Computed values

compound	space group	case	experiment	method	remark	result
FeRuHfGe	No. 216	-	-	SevenNet-0 (machine-learned potential)	-	highest Gamma-point phonon wavenumber of the calculated cell 205.5 cm-1
ordered In0.5Ga0.25Al0.25As0.5P0.5	No. 8	-	-	HSE06	-	highest Gamma-point phonon wavenumber of the calculated cell 402.2 cm-1; formation energy referenced to the Cm phases of In2GaAlAs4 and In2GaAlP4 5.101 meV atom⁻¹
MnO	No. 36	-3% biaxial strain parallel to (001), zero out-of-plane strain	MnO (Fm-3m): ordered moment 4.61 μB (for Mn, at 2 K, by neutron diffraction, on a powder)	PBEsol	doubtful: it relaxed to a cell whose proportions differ from the given one's by over 8%	highest Gamma-point phonon wavenumber of the calculated cell 547.2 cm-1; largest local spin magnetic moment μ_spin 3.561 Bohr magnetons; strain energy per atom 14.88 meV atom⁻¹; mean in-plane stress (negative in compression) -6.951 GPa
GaInS2Te	No. 9	-	-	r²SCAN	-	highest Gamma-point phonon wavenumber of the calculated cell 381.9 cm-1; formation energy referenced to the Cc phases of Ga2S2Te and In2S2Te 10.66 meV atom⁻¹
Al2CrN3	C2/m	on the lattice of Sc2CrN3	-	PET-OMat-S (machine-learned potential)	-	highest Gamma-point phonon wavenumber of the calculated cell 559.1 cm-1
BaSe2O6	No. 146	-	-	r2SCAN+D3(BJ)	-	highest Gamma-point phonon wavenumber of the calculated cell 899.8 cm-1
Ga2NiS4	No. 12	under uniaxial strain of -1.5% in the [010] direction	-	rVV10	-	highest Gamma-point phonon wavenumber of the calculated cell 410.2 cm-1; largest local spin magnetic moment μ_spin 1.197 Bohr magnetons; strain energy per atom 1.516 meV atom⁻¹; σ (uniaxial, tension positive) -1.631 GPa
RuIr5Mn2V4	No. 139	-	-	PET-OMat-S (machine-learned potential)	-	highest Gamma-point phonon wavenumber of the calculated cell 244.5 cm-1
WK2O2F4	No. 12	-	-	PBEsol	-	highest Gamma-point phonon wavenumber of the calculated cell 852.7 cm-1
Na3KSiCN4	No. 8	-	-	PBEsol	-	highest Gamma-point phonon wavenumber of the calculated cell 1963 cm-1
ordered K0.5Na0.5ZnP	No. 99	-	-	r2SCAN+D3(BJ)	-	highest Gamma-point phonon wavenumber of the calculated cell 298.7 cm-1
CdSr2B2O6	No. 12	-	-	HSE06	-	highest Gamma-point phonon wavenumber of the calculated cell 1290 cm-1
CrTi2N	No. 164	lattice fixed to that of Hf2CrN	-	PET-OMat-S (machine-learned potential)	-	highest Gamma-point phonon wavenumber of the calculated cell 564.1 cm-1
Cd3ZnSe4	I-42m	-	-	r²SCAN	-	highest Gamma-point phonon wavenumber of the calculated cell 202.0 cm-1
ordered Mo0.5W0.5S2	No. 187	-	-	rVV10	-	highest Gamma-point phonon wavenumber of the calculated cell 444.1 cm-1
ordered BeBr1.5Cl0.5	No. 1	-	-	rVV10	-	highest Gamma-point phonon wavenumber of the calculated cell 598.3 cm-1
1T-CaI2	-	-	-	rVV10	-	highest Gamma-point phonon wavenumber of the calculated cell 201.7 cm-1
Au4Ni	No. 87	-	-	HSE06	-	highest Gamma-point phonon wavenumber of the calculated cell 163.8 cm-1
Ca2BaSeO6	No. 148	-	-	r²SCAN	-	highest Gamma-point phonon wavenumber of the calculated cell 689.4 cm-1; formation energy referenced to the R-3 phases of Ba3SeO6 and Ca3SeO6 105.6 meV atom⁻¹
SnZrMg4O8	No. 10	-	-	r²SCAN	-	highest Gamma-point phonon wavenumber of the calculated cell 719.6 cm-1; formation energy referenced to the Pbam phases of Mg2ZrO4 and Mg2SnO4 0.638 meV atom⁻¹
Ra2Rb2S2O	No. 8	-	-	r²SCAN	-	highest Gamma-point phonon wavenumber of the calculated cell 288.2 cm-1; formation energy referenced to the C2/m phases of Rb2Ra2O3 and Rb2Ra2S3 28.25 meV atom⁻¹
TlAgS	P4/nmm	-	-	rVV10	-	highest Gamma-point phonon wavenumber of the calculated cell 212.8 cm-1
CuRhS2	P-3m1	-	-	HSE06	-	highest Gamma-point phonon wavenumber of the calculated cell 348.0 cm-1
PbSn3	No. 221	-	-	PBEsol	-	highest Gamma-point phonon wavenumber of the calculated cell 86.32 cm-1; alloy formation energy referenced to the Fm-3m phases of lead and tin 10.04 meV atom⁻¹